Simulation summary

Compound	Symmetry	Theory	Volume [Å3/atom]	expt.
Co2ZnAl	Fm-3m	r2SCAN meta-GGA	11	-
C<sub>6</sub>H<sub>4</sub>Ag<sub>2</sub>N<sub>2</sub>O<sub>5</sub>	#14	r2SCAN+rVV10	10	volume = 10.87 Å³/atom (293 K, diffraction)
rubidium copper cobalt selenide (RbCuCoSe<sub>3</sub>)	#11	r2SCAN meta-GGA	23	-
Ir2HfGa	P4/mmm	r2SCAN meta-GGA	16	-
SrLaPt10	Pmmm	r2SCAN meta-GGA	19	-
cesium rubidium vanadium iodide (Cs<sub>3</sub>Rb<sub>3</sub>VI<sub>8</sub>)	#166	r2SCAN+U+rVV10	53	-
Rh2TaAl	I4/mmm	r2SCAN meta-GGA	15	-
strontium nickel ruthenium phosphide (SrNiRuP<sub>2</sub>)	#119	r2SCAN meta-GGA	18	-
Zr-Cu-Ga compound Zr<sub>4</sub>CuGa	#124	r2SCAN meta-GGA	20	-
HgI<sub>2</sub>Br<sub>8</sub>	#12	r2SCAN+rVV10	35	-
Sr-La-Pd compound SrLa<sub>2</sub>Pd	#63	r2SCAN meta-GGA	35	-
SrCa2Zn	P4mm	r2SCAN meta-GGA	36	-
Y-Pd-Pt-Al compound YPdPtAl	#164	r2SCAN meta-GGA	19	-
KNiRhF5	Imma	r2SCAN+U	14	-
Ba-Au-Zn compound Ba<sub>2</sub>AuZn	#38	r2SCAN meta-GGA	35	-
BP<sub>2</sub>H<sub>5</sub>	#1	r2SCAN+rVV10	11	-